First-principles data

Task: estimate the PET-OMat-S (machine-learned potential) result for niobium titanium oxide (NbTiO₄) [Cmmm].
Answer: volume 11.5 Å³ per atom

Q: What does GGA-PBE give for Pb5S4Se [R-3m] (+0.8% uniaxial strain along [1-100])?
A: The volume is 27.8 Å³ per atom.

Experiment gives unstrained Ge (Fd-3m) a volume of 22.63 Å³/atom (diffraction).
Q: What does DFT-LDA give for hexagonal-diamond germanium [P6₃/mmc] (ε_biax = -1.2% in the (0001) plane)?
A: The volume is 21.4 Å³ per atom.

Q: What does PET-OMat-S (machine-learned potential) give for the Au-Cu-Sn compound Au₂CuSn [P-6m2] (remark: doubtful: it relaxed to a cell whose proportions differ from the given one's by over 8%)?
A: The volume is 20.6 Å³ per atom.

Q: What does GGA-PBEsol give for Cu₄OCl₂ [I4/mmm]?
A: The volume is 14.4 Å³ per atom.

Experimentally, K2TaCl6 (Fm-3m) has a volume of 27.72 Å³/atom (293 K, diffraction).
Q: What does MACE-MPA-0 (machine-learned potential) give for potassium hexachlorotantalate(IV) [Fm-3m]?
A: The volume is 29.1 Å³ per atom.

Experiment gives HgSe (F-43m) a volume of 28.15 Å³/atom (diffraction).
Q: What does Stillinger-Weber (force field) give for wurtzite mercuric selenide?
A: The volume is 28.1 Å³ per atom.

Q: What does MACE-MPA-0 (machine-learned potential) give for Pb₃HfZrTiO₉ [P3m1]?
A: The volume is 14.3 Å³ per atom.

Q: What does MACE-MPA-0 (machine-learned potential) give for ordered Ta₀.₅Nb₀.₅N [P3m1]?
A: The volume is 12.8 Å³ per atom.

Q: What does GGA-PBE give for Hf4CN3 [C2/m] (-1.5% biaxial strain in the (001) plane)?
A: The volume is 11.6 Å³ per atom.

Experimentally, CuGaSe2 (I-42d) has a volume of 21.76 Å³/atom (293 K, diffraction).
Task: estimate the GGA-PBE result for copper gallium selenide [P4/mmm].
Answer: volume 18.8 Å³ per atom

Q: What does PET-OMAD-S (machine-learned potential) give for Hf2TiMoC4 [C2/m]?
A: The volume is 11.0 Å³ per atom.

Q: What does GGA-PBEsol give for the W-Ag compound W₆Ag [Fmmm] (ε_biax = -0.8% in the (100) plane)?
A: The volume is 15.7 Å³ per atom.

Task: estimate the PET-OMat-S (machine-learned potential) result for hafnium tungsten oxide (HfWO₅) [Pm] (ε_biax = -1% in the (010) plane).
Answer: volume 14.0 Å³ per atom

In the lab, BaBiO3 (C2/m) shows a volume of 16.35 Å³/atom (diffraction).
Q: What does PBE+D3(BJ) give for monoclinic BaBiO3 [C2/m]?
A: The volume is 16.8 Å³ per atom.

Task: estimate the SevenNet-0 (machine-learned potential) result for hafnium vanadium nitride (Hf₃V₂N₅) [R-3m].
Answer: volume 10.6 Å³ per atom

Q: What does PET-OMAD-S (machine-learned potential) give for Al₆N₅P [P3m1]?
A: The volume is 11.7 Å³ per atom.

Task: estimate the PET-OMAD-S (machine-learned potential) result for Si₃Sb₄ [P6₃/m] (uniaxially strained by +3% along [1-100]).
Answer: volume 31.4 Å³ per atom

Task: estimate the GGA-PBE result for copper zinc oxide (CuZnO₂) [P4/mmm].
Answer: volume 9.9 Å³ per atom

Task: estimate the GGA-PBE result for HfTiN [Pmn21] (+3.6% uniaxial strain along [010]).
Answer: volume 14.1 Å³ per atom

Q: What does PBE+D3(BJ) give for GaVO₂Se₂ [P-6m2]?
A: The volume is 15.0 Å³ per atom.

Task: estimate the GGA-PBEsol result for ordered PbS₀.₅Se₀.₅ [P4/mmm].
Answer: volume 27.1 Å³ per atom

Task: estimate the MACE-MPA-0 (machine-learned potential) result for Pb3HgNbP4 [P-43m] (at 8 GPa).
Answer: volume 25.2 Å³ per atom

Q: What does GFN1-xTB (tight binding) give for ordered Mo₀.₇₅W₀.₂₅S₂ [Imm2] (ε_biax = +1% in the (010) plane) (remark: doubtful: it relaxed to a cell whose proportions differ from the given one's by over 8%)?
A: The volume is 17.9 Å³ per atom.

Task: estimate the MACE-MPA-0 (machine-learned potential) result for strontium lead zirconium oxide (SrPbZr₂O₆) [Pmm2] (under 2.5 GPa).
Answer: volume 14.8 Å³ per atom

Q: What does GGA-PBEsol give for the Y-Co-Ag compound Y₂CoAg [P4/mmm]?
A: The volume is 20.4 Å³ per atom.

Task: estimate the GGA-PBE result for zinc-blende gallium bismuthide [F-43m].
Answer: volume 33.4 Å³ per atom

Measurements on Li2AuGa (F-43m) at ambient pressure find a volume of 14.81 Å³/atom (diffraction).
Task: estimate the GGA-PBEsol result for Li2AuGa [F-43m] (at 10 GPa).
Answer: volume 13.2 Å³ per atom

Q: What does GFN1-xTB (tight binding) give for ordered AlP₀.₂₅As₀.₇₅ [Amm2] (ε_biax = +1.5% in the (001) plane)?
A: The volume is 21.8 Å³ per atom.

Q: What does GFN1-xTB (tight binding) give for W₃MoS₇Se [P3m1] (uniaxially strained by -1% along [1-100])?
A: The volume is 17.2 Å³ per atom.

Q: What does EAM (force field) give for the Ni-W-Mo-Al compound NiWMoAl [F-43m]?
A: The volume is 15.5 Å³ per atom.

In the lab, unstrained CdP4 (P21/c) shows a volume of 20.67 Å³/atom (diffraction).
Task: estimate the SevenNet-0 (machine-learned potential) result for CdP4 [P21/c] (+0.75% uniaxial strain along [001]).
Answer: volume 20.9 Å³ per atom